Computed values

Within HSE, Li1 Nb13 O33 in C2/m, monoclinic (+2.25% [100]/[010] shear strain) (remark: doubtful: the cells may differ in a second way, such as a distortion that only some of them made, so their differences needn't come from the stated change) is found to have a computed smallest direct gap of 3.762 eV, a hole mass (harmonic mean over directions) of 7.372 m_e and an energy relative to the unstrained cell of 0.214 meV/atom.

Ag4Cd2SiGeSe4Te4 in C2 was studied in r²SCAN, where its energy of formation equals -0.30 eV per atom.

Co1 Fe1 Ni2 in I4/mmm, tetragonal was studied in r²SCAN, where its density of states within about 0.2 eV of the Fermi level equals 0.557 states/eV per atom, its mean Fermi velocity equals 4.310 10⁵ m/s, its spin polarisation near the Fermi level equals -51.74 % and its largest spin moment on one atom equals 2.977 μB.

C6 Mn2 P6 Ru1 in P-31m, trigonal was studied in MACE-MPA-0 (machine-learned potential) (remark: without LO-TO splitting), where its top optical phonon equals 899 cm⁻¹.

Within HSE06+D3(BJ), C7H5Br2NO2 in P-1, triclinic (uniaxially strained by -1% along [001]) is found to have a computed smallest direct gap of 3.757 eV and a hole mass (harmonic mean over directions) of 2.518 m_e.

Within vdW-DF2, stannite-type Cu2HgSnTe4 (remark: doubtful: it includes the strain energy of another functional's geometry) is found to have an energy of formation of -0.01 eV per atom.

Au7Pt in I4/mmm was studied in BEEF-vdW, where its density of states within about 0.2 eV of the Fermi level equals 0.317 states/eV per atom.

Pt1 Ru2 W1 in Amm2, orthorhombic (-1% isotropic strain within the (001) plane) was studied in r²SCAN, where its lattice constant a equals 3.804 Å, its lattice constant b equals 7.708 Å, its lattice constant c equals 7.885 Å, its density equals 16.69 g/cm³, its mean distance to the nearest neighbour equals 2.636 Å and its shortest distance from W to its first shell of neighbours equals 2.576 Å.

Within GGA-PBEsol, Al1 In7 Sb8 in Amm2, orthorhombic (uniaxially strained by -2% along [010]) is found to have an energy relative to the unstrained cell of 2.061 meV/atom and a uniaxial stress, positive in tension of -1.059 GPa.

Within r²SCAN, As7 Ga6 Y1 in R3m, rhombohedral is found to have a mean electron mass of 0.07 electron masses.

La1 Pd1 Zn1 in Pnma, orthorhombic (uniaxially strained by +2% along [001]) was studied in HSE, where its density of states within about 0.4 eV of the Fermi level equals 0.486 states/eV per atom, its energy relative to the unstrained cell equals 1.394 meV/atom and its uniaxial stress, positive in tension equals 0.987 GPa.

Within rVV10, C16H8N2 in P-1, triclinic (P = 3 GPa) is found to have a computed band gap of 1.11 eV.

Measurements on unstrained NaNiO2 (monoclinic Jahn-Teller distorted layered structure, C2/m) find an ordered moment of 1 μB (powder, for Ni, neutron diffraction). O'3-NaNiO2 in C2/m (+1.5% biaxial strain in the (001) plane, other dimensions held) was studied in r²SCAN, where its largest spin moment on one atom equals 0.863 μB, its energy relative to the unstrained cell equals 4.485 meV/atom and its mean in-plane stress, positive in tension equals 4.972 GPa.

Within PBEsol+DMFT, Fe3 Se2 Sn1 in P6_3/mmc, hexagonal is found to have a largest lasting moment of a d shell in the paramagnet of 2.561 μB and a largest instantaneous moment of a d shell of 2.771 μB.

Within rMGGAC, Mo2 Se6 W1 in P-6m2, hexagonal (+3% isotropic strain within the (0001) plane) is found to have a computed smallest direct gap of 1.114 eV.

Within GGA-PBEsol, Ga1 In1 N4 Sn1 Zn1 in Aem2, orthorhombic (ordered, space group Cm, 100% unlike pairs) is found to have a computed band gap of 0.16 eV.

Bi1 Mn1 O4 in I4_1/amd, tetragonal (90° spiral magnetic order) was studied in LDA+U, where its largest spin moment on one atom equals 1.631 μB and its energy relative to the parallel start equals 20.96 meV per Mn atom.

Within SevenNet-l3i5 (machine-learned potential), Cd1 Ce1 Zn1 in P6_3/mmc, hexagonal is found to have a shear modulus (Hill average) of 29.21 GPa, a Young's modulus (Hill average) of 74.73 GPa, an elastic constant C11 of 120.0 GPa, an elastic constant C12 of 55.46 GPa, an elastic constant C13 of 33.15 GPa and an elastic constant C33 of 62.13 GPa.

Na2AgAuTe2 in P-6m2 was studied in SCAN, where its density of states within about 0.2 eV of the Fermi level equals 0.030 states/eV per atom.

Within PBEsol+DMFT, Ge3 Ru4 Ta1 in I4/mmm, tetragonal is found to have a computed band gap of 0.00 eV.

Within HSE, O4 Pt1 Sn1 in Cmmm, orthorhombic (+0.75% isotropic strain within the (100) plane) is found to have a computed smallest direct gap of 1.441 eV, an energy relative to the unstrained cell of 2.443 meV/atom and a mean in-plane stress, positive in tension of 4.495 GPa.

Within SevenNet-0 (machine-learned potential), B2 Co1 Fe2 in Immm, orthorhombic (P = 5 GPa) is found to have a volume of 8.5 Å³ per atom.

Al2 Co1 Cu4 in I4mm, tetragonal was studied in EAM (force field), where its volume equals 13.2 Å³ per atom.

Within MACE-MPA-0 (machine-learned potential), O8 Sn1 Sr4 W1 in P4/mmm, tetragonal (uniaxially strained by +1.5% along [100]) is found to have an energy relative to the unstrained cell of 1.728 meV/atom and a uniaxial stress, positive in tension of 2.399 GPa.